{"formula": "Al2PAs", "sg": "P3m1", "case": "neutral As vacancy (site 3 of 3), 48-atom cell", "xc": "DFT (LDA)", "remark": "doubtful: the moment doesn't fit the electron count, so bands are partly filled on this k-mesh", "net spin magnetisation per cell [Bohr magnetons]": 0.775, "maximum site-projected spin moment [Bohr magnetons]": 0.173}
{"formula": "NaLiSn₄As₄", "sg": "No. 2", "case": "Ga replacing Sn (Ga_{Sn}) (site 1 of 2), substitution level 1/12", "xc": "PET-OMat-S (machine-learned potential)", "substitution energy [eV]": 0.14}
{"formula": "GaAl₃O₆", "sg": "No. 146", "case": "neutral Al-on-Ga antisite (Al_{Ga}), 40-atom supercell, referenced to the pure elements", "xc": "revPBE", "remark": "doubtful: it includes the strain energy of another functional's geometry", "energy of formation [eV]": -2.95}
{"formula": "GaAl2P3", "sg": "P3m1", "xc": "PET-MAD-S 1.6+D3(BJ) (machine-learned potential)", "cell volume per atom [Å3/atom]": 20.1}
{"formula": "Sc₂Sb₆SeSTe₁₀", "case": "2D form", "xc": "DFT (PBEsol)", "remark": "doubtful", "E_vac − E_CBM [eV]": 4.11}
{"formula": "CoCu", "sg": "No. 164", "case": "(10-10) surface, t_film = 4.3 Å", "xc": "DFT (PBE)", "remark": "doubtful: it includes the strain energy of another functional's geometry", "surface energy [J m-2]": 2.34}
{"formula": "A7 antimony", "case": "substitutional As (As_{Sb}), substitution level 1/32", "xc": "PET-MAD-S 1.6 (machine-learned potential)", "substitution energy [eV]": 0.11}
{"formula": "Ti₂VCN₂", "sg": "No. 156", "case": "neutral N vacancy (Vac_{N}) (next to 3 Ti and 3 V), simulation box of 24 atoms", "xc": "DFT (PBEsol)", "electronic density of states near the Fermi level (within about 0.4 eV) [states/eV per atom]": 0.443}
{"formula": "GeSn₃O₈", "sg": "No. 143", "xc": "MACE-MPA-0+D3(BJ) (machine-learned potential)", "heat of formation [eV/atom]": -1.52}
{"formula": "MgZnTe₂", "sg": "No. 156", "case": "(11-20) surface, t_film = 11.0 Å", "xc": "DFT (PBEsol)", "surface energy [J m-2]": 0.29}
{"formula": "MgCdZn₄O₆", "sg": "No. 8", "case": "neutral Zn vacancy (V_{Zn}) (site 3 of 4), simulation box of 36 atoms", "xc": "HSEsol", "calculated largest E_g near the Fermi energy [eV]": 1.637, "calculated HOMO-LUMO energy gap ΔE_HL [eV]": 0.000, "net spin magnetisation per cell [Bohr magnetons]": 2, "maximum site-projected spin moment [Bohr magnetons]": 0.494}
{"formula": "fcc iridium", "sg": "No. 225", "case": "(001) surface, t_film = 11.6 Å", "xc": "DFT (PBE)", "vacuum work function [eV]": 5.55, "experiment": "work function = 5.67 eV (fcc, single crystal, (001) face)"}
{"formula": "Ag₂NiSn", "sg": "No. 31", "case": "(100) surface, t_film = 9.1 Å", "xc": "DFT (PBEsol)", "vacuum work function [eV]": 4.60}
{"formula": "MgGa₂GeN₄", "sg": "No. 82", "case": "neutral Ge vacancy (V_{Ge}), 40-atom supercell, referenced to the pure elements", "xc": "DFT (LDA)", "remark": "doubtful: it includes the strain energy of another functional's geometry", "energy of formation [eV]": 9.49}
{"formula": "SnGeO4", "sg": "P21/c", "xc": "DFT (PBE)", "lattice parameter along the a axis [Å]": 5.538, "b-axis lattice constant [Å]": 4.693, "lattice parameter c [Å]": 5.554, "angle between the a and c axes of the conventional cell [degrees]": 112.5}
{"formula": "MoSiC₂", "sg": "No. 186", "case": "neutral Mo vacancy (V_{Mo}), 32-atom supercell, referenced to the pure elements", "xc": "DFT (PBE)", "remark": "doubtful: it includes the strain energy of another functional's geometry", "energy of formation [eV]": 2.33}
{"formula": "Ru₂GeSi", "sg": "No. 123", "case": "(110) surface, t_film = 8.3 Å", "xc": "DFT (PBEsol)", "surface energy [J m-2]": 1.74}
{"formula": "HfPtSSe₃", "sg": "No. 6", "case": "2D form, number of layers: 1", "xc": "revPBE", "calculated E_gap [eV]": 0.65}
{"formula": "SnPtS₄", "sg": "No. 164", "case": "Sb replacing Pt (Sb_{Pt}), substitution level 1/4", "xc": "rVV10", "lattice parameter along the a axis [Å]": 3.702, "lattice parameter c [Å]": 11.05, "mean dopant-site bond length (CN = 6) [Å]": 2.645, "change in average atomic volume [%]": 2.511}
{"formula": "WReS₂Te₂", "sg": "No. 6", "case": "2D form, 2 layers thick", "xc": "PBE+D3(BJ)", "avg. NN distance r_NN [Å]": 2.491, "thickness d from the bottommost to the topmost atom [Å]": 10.84, "average layer-to-layer distance [Å]": 6.881}
{"formula": "CrAsSe4", "sg": "P2/m", "case": "sheet, 1 layer", "xc": "rev-vdW-DF2", "vacuum work function [eV]": 5.72}
{"formula": "Pt₃TeSe₅", "sg": "No. 156", "case": "Sb replacing Se (Sb_{Se}) (site 3 of 5), substitution level 1/20", "xc": "PBE+D3(BJ)", "lattice parameter along the a axis [Å]": 3.831, "lattice parameter c [Å]": 14.57, "mean dopant-site bond length (CN = 3) [Å]": 2.673, "change in average atomic volume [%]": 0.608}
{"formula": "Pt₃SeS₅", "case": "2D form", "xc": "DFT (r2SCAN)", "calculated E_gap [eV]": 1.89}
{"formula": "InGa2Al2Sb5", "sg": "R3m", "case": "(11-20) surface, 8.8 Å film", "xc": "DFT (PBEsol)", "E_vac − E_CBM [eV]": 4.07}
{"formula": "Ta2NbN3", "sg": "Ima2", "case": "(010) surface, 8.9 Å film", "xc": "DFT (PBE)", "vacuum work function [eV]": 4.57}
{"formula": "nickel selenide", "sg": "No. 129", "case": "2D form, 2 layers thick", "xc": "optB86b-vdW", "electronic density of states near the Fermi level (within about 0.2 eV) [states/eV per atom]": 1.206}
{"formula": "Na₂Mg₂SbAs", "sg": "No. 51", "case": "Te replacing Sb (Te_{Sb}), substitution level 1/4", "xc": "DFT (PBEsol)", "substitution energy [eV]": 0.13}
{"formula": "AlGa2N3", "sg": "Cmc21", "xc": "HSE06@PBE", "calculated E_gap [eV]": 3.78, "experiment": "AlGa2N3 (alloy, P63mc): band gap = 4.09 eV (film, photoluminescence peak)"}
{"formula": "NiTi₂", "sg": "No. 225", "case": "neutral Ni vacancy (V_{Ni}), Ni-rich case, periodic cell with 24 atoms", "xc": "PET-OMat-S (machine-learned potential)", "energy of formation [eV]": 1.96}
{"formula": "Li2ZrTeO6", "sg": "R3", "case": "neutral Zr vacancy, 40-atom cell, from the pure elements", "xc": "SCAN", "remark": "doubtful: it includes the strain energy of another functional's geometry", "energy of formation [eV]": 16.94}
{"formula": "lanthanum oxyiodide", "sg": "No. 129", "case": "2D form, 2 layers thick", "xc": "PBE+D3(BJ)", "E_vac − E_CBM [eV]": 3.12}
{"formula": "tungsten sulfoselenide", "case": "2D form", "xc": "DFT (PBEsol)", "remark": "doubtful", "E_vac − E_CBM [eV]": 3.47}